Crystal  Space group  System  experimental value  Theory  Remark  Result
A-type Pr₂O₃  P-3m1, No. 164  -  Pr2O3 (P321): volume = 15.40 Å³/atom (diffraction)  r²SCAN  -  volume 15.9 Å³ per atom
Y-124 (Ba₂YCu₄O₈)  -  -  -  r²SCAN  -  spin moment of copper 0.47 μ_B
Ni3P  I-4  -  formation enthalpy = -192 kJ/mol (give or take 0.021, interpolated from the trend with composition, by direct drop calorimetry)  GGA-PBEsol  -  ΔEf -0.51 eV atom⁻¹
orthorhombic perovskite SrPbO₃  -  -  band gap = 1.76 eV (optical)  PBE0  -  theoretical minimum direct band gap 2.08 eV
Na₆Si₃OS₈  P2₁/c, No. 14  -  -  r²SCAN  -  ΔEf -1.38 eV atom⁻¹
rock salt MnO  -  geometry: r2SCAN+U  band gap = 3.7 eV  HSE  -  theoretical band gap Eg 2.90 eV
ThCr2Si2-type LaPd₂As₂  -  -  -  MS2  -  volume 19.0 Å³ per atom
perovskite KCoF₃  Pm-3m, No. 221  at the r²SCAN equilibrium geometry  electronic permittivity = 2.18 (infrared reflectivity fit)  PBEsol+U  on the structure from r²SCAN  high-frequency dielectric constant 2.56
C15 ZrFe2  Fd-3m  -  ordered moment = 0.32 μB (for Zr, opposite to the moments of iron, at 4.2 K, by polarised neutron diffraction, on a single crystal), ordered moment = 2.11 μB (single crystal, for Fe, 4.2 K, polarized and unpolarized neutron diffraction)  BLYP  -  spin moment of zirconium 0.40 μ_B; spin moment of iron 1.89 μ_B
OsSe2  Pa-3  -  formation enthalpy = -28.7 kcal/mol, or -0.415 eV/atom (298 K)  rev-vdW-DF2  -  ΔEf -0.19 eV atom⁻¹
BaPd(IO₃)₄  P1, No. 1  -  -  GGA-PBEsol  -  lattice parameter a 5.790 Å; b-axis lattice constant 7.293 Å; unit-cell parameter c 7.908 Å; unit-cell parameter α 105.24 deg; unit-cell angle β 93.60 deg; lattice angle γ 113.33 deg
Bi4Ge3O12  I-43d  -  a = 10.527 Å (eulytite type)  r2SCAN+D3  -  lattice parameter a 10.483 Å
rock salt SrTe  Fm-3m, No. 225  -  a = 6.659 Å (rock-salt (B1))  OFR2  -  lattice parameter a 6.622 Å
B1 SrS  -  -  volume = 27.27 Å³/atom (diffraction)  PBE0  -  volume 27.5 Å³ per atom
Ti5Ge3  P63/mcm  -  volume = 16.06 Å³/atom (diffraction)  rev-vdW-DF2  -  volume 15.9 Å³ per atom
θ-CuAl₂  I4/mcm, No. 140  -  -  revPBE+D3  -  elastic constant C33 218 GPa; elastic constant C44 33.7 GPa; elastic constant C66 53.0 GPa